DFT results

GaAlAs2 [P3m1], uniaxial strain ε = +1.2% along [0001] by PBEsol -> computed bandgap energy 0.68 eV
zinc-blende BP [F-43m], -2.4% uniaxial strain along [111] by GW (G0W0@PBEsol) -> computed bandgap energy 1.65 eV [experiment: unstrained BP (F-43m): band gap 2.0 eV (300 K)]
RuRhAgCu [F-43m], keeping the RuRhAgAl lattice by LDA -> computed bandgap energy 0.00 eV
nickeline (NiAs), uniaxially strained by +1.5% along [0001], zero transverse strain by optB88-vdW -> computed bandgap energy 0.00 eV [experiment: unstrained NiAs (niccolite, P63/mmc): band gap 0 eV (metallic, no gap)]
antifluorite K2PtCl6 by PBEsol -> computed bandgap energy 1.70 eV
Na2ClF [P4/mmm] by HSE06@PBE -> computed bandgap energy 7.09 eV
A15 V3Sb [Pm-3n] by PBE -> computed bandgap energy 0.00 eV [experiment: band gap 0 eV (A15, a metal, no gap)]
ZrTi2N3 [P-3m1] by r²SCAN -> computed bandgap energy 0.00 eV
AlBN2 [R3m] by PBEsol -> computed bandgap energy 2.78 eV
hawleyite (CdS) by GW (G0W0@PBE) -> computed bandgap energy 1.93 eV [experiment: band gap 2.5 eV (cubic, 298 K)]
Al2PSb [P-4m2], +1% uniaxial strain along [100] by GW (G0W0@PBE) -> computed bandgap energy 1.18 eV
LiGaO2 [I4_1/amd] by WC -> computed bandgap energy 3.04 eV [experiment: LiGaO2 (Pna21): band gap 5.2 eV]
B3 ZnO by PW91 -> computed bandgap energy 0.73 eV [experiment: band gap 3.27 eV (zinc blende)]
TlCl [Fm-3m], keeping the CsCl lattice by PBE0 -> computed bandgap energy 4.43 eV [experiment: unstrained TlCl (cubic, Pm-3m): band gap 3.2 eV]
InGa2PBi2 [I-4m2] by LDA -> computed bandgap energy 0.00 eV
half-Heusler TiNiSi, P = 5 GPa by HSE06 -> computed bandgap energy 1.06 eV
hexagonal La2O3 [P-3m1] by LDA -> computed bandgap energy 3.73 eV [experiment: band gap 5.5 eV (optical edge)]
Al2GaN3 [P-3m1] by HSE06 -> computed bandgap energy 4.06 eV [experiment: Al2GaN3 (alloy, P63mc): band gap 4.87 eV (film, optical transmittance and reflectance)]
3C-SiC [F-43m], +3% biaxial strain in the (110) plane by RPBE -> computed bandgap energy 1.19 eV [experiment: unstrained SiC (3C, F-43m): band gap 2.2 eV (bulk)]
rock-salt SnAs [Fm-3m] by optB88-vdW -> computed bandgap energy 0.00 eV
LiBaAs [P-6m2] by MS2 -> computed bandgap energy 0.83 eV
AuPd2AgSn2 [P-3m1], keeping the AuPd2InSn2 lattice by PBEsol -> computed bandgap energy 0.00 eV
rock salt SrTe [Fm-3m] by PBE0 -> computed bandgap energy 3.17 eV [experiment: smallest direct gap 3.6 eV (optical spectroscopy)]
orthorhombic SiS2 [Ibam], +2.4% biaxial strain in the (100) plane by HSE06@PBE -> computed bandgap energy 3.71 eV